Simulation summary

formula	space group	system	method	remark	result	experimental value
BaFGaSi	P4/nmm, No. 129	-	PET-MAD-S 1.6 (machine-learned potential)	-	Hill-averaged shear modulus G_H 22.88 GPa; Hill Young's modulus E_H 59.85 GPa; c11 84.84 GPa; c12 45.22 GPa; c13 39.86 GPa; c33 58.53 GPa	-
ordered In0.8Al0.2P0.2As0.8	Imm2, No. 44	-	r²SCAN	-	Hill-averaged shear modulus G_H 32.81 GPa; Hill Young's modulus E_H 83.91 GPa; isotropic Poisson ratio (VRH) 0.279; empirical-model Hv 4.954 GPa; polycrystalline longitudinal elastic wave velocity v_l 4.584 km s⁻¹	-
AlO8Ta2Ti	P2, No. 3	-	MACE-MPA-0 (machine-learned potential)	-	Hill-averaged shear modulus G_H 77.01 GPa; Hill Young's modulus E_H 203.5 GPa; isotropic Poisson ratio (VRH) 0.321; polycrystalline longitudinal elastic wave velocity v_l 6.348 km s⁻¹; isotropic aggregate V_S 3.258 km s⁻¹; Debye temperature Θ_D from the average sound velocity 491.9 K	-
HfOTi3	Pm-3m, No. 221	-	SevenNet-0 (machine-learned potential)	-	Hill-averaged shear modulus G_H 18.92 GPa; Hill Young's modulus E_H 54.74 GPa; c11 179.1 GPa; c12 168.1 GPa; c44 40.38 GPa; isotropic Poisson ratio (VRH) 0.447	-
Ag3FrNa2Sb2	R-3m, No. 166	-	PET-MAD-S 1.6 (machine-learned potential)	-	Hill-averaged shear modulus G_H 10.47 GPa; Hill Young's modulus E_H 26.43 GPa; c11 38.04 GPa; c12 16.63 GPa; c13 13.83 GPa; c33 17.60 GPa	-
double perovskite Ba2MoNiO6	-	-	CHGNet 0.3.0 (machine-learned potential)	not the ground state	Hill-averaged shear modulus G_H 42.43 GPa; Hill Young's modulus E_H 113.4 GPa; c11 154.0 GPa; c12 95.63 GPa; c44 54.53 GPa; isotropic Poisson ratio (VRH) 0.336	-
CoIr2Pd3	R32, No. 155	-	SevenNet-0 (machine-learned potential)	-	Hill-averaged shear modulus G_H 54.55 GPa; Hill Young's modulus E_H 150.9 GPa; c11 297.3 GPa; c12 208.2 GPa; c13 141.2 GPa; c33 363.5 GPa	-
LaYRu2CSi2	Cm	-	PET-OMat-S (machine-learned potential)	-	Hill-averaged shear modulus G_H 60.79 GPa; Hill Young's modulus E_H 153.7 GPa; isotropic Poisson ratio (VRH) 0.264; polycrystalline longitudinal elastic wave velocity v_l 5.355 km s⁻¹; isotropic aggregate V_S 3.032 km s⁻¹; Debye temperature Θ_D from the average sound velocity 384.0 K	-
stannic oxide	Pbca, No. 61	-	r²SCAN	-	Hill-averaged shear modulus G_H 80.06 GPa; Hill Young's modulus E_H 209.5 GPa; isotropic Poisson ratio (VRH) 0.308; polycrystalline longitudinal elastic wave velocity v_l 6.629 km s⁻¹; isotropic aggregate V_S 3.490 km s⁻¹; Debye temperature Θ_D from the average sound velocity 498.1 K	SnO2 (P42/mnm): Young's modulus 262 GPa (single crystal, Voigt-Reuss-Hill average of ultrasonic elastic constants), Poisson's ratio 0.29 (298 K), Debye temperature 570 K; SnO2 (cassiterite, P42/mnm): longitudinal speed of sound 6.95 km/s (mean value for mineral); SnO2 (rutile, P42/mnm): shear modulus 101.8 GPa, transverse speed of sound 3.84 km/s
IrMoNi3Ru3	P-4m2, No. 115	-	MACE-MPA-0 (machine-learned potential)	-	Hill-averaged shear modulus G_H 118.8 GPa; Hill Young's modulus E_H 310.5 GPa; c11 356.7 GPa; c12 214.6 GPa; c13 215.0 GPa; c33 412.5 GPa	-
Cl5K2Ni	I4mm, No. 107	cell parameters taken from Rb2NiCl5	GGA-PBEsol	-	Hill-averaged shear modulus G_H 4.64 GPa; Hill Young's modulus E_H 11.91 GPa; c11 17.06 GPa; c12 6.06 GPa; c13 5.79 GPa; c33 13.63 GPa	-
C2HfSi	R3m, No. 160	-	SevenNet-0 (machine-learned potential)	-	Hill-averaged shear modulus G_H 49.62 GPa; Hill Young's modulus E_H 136.9 GPa; c11 299.4 GPa; c12 147.8 GPa; c13 124.7 GPa; c33 319.2 GPa	-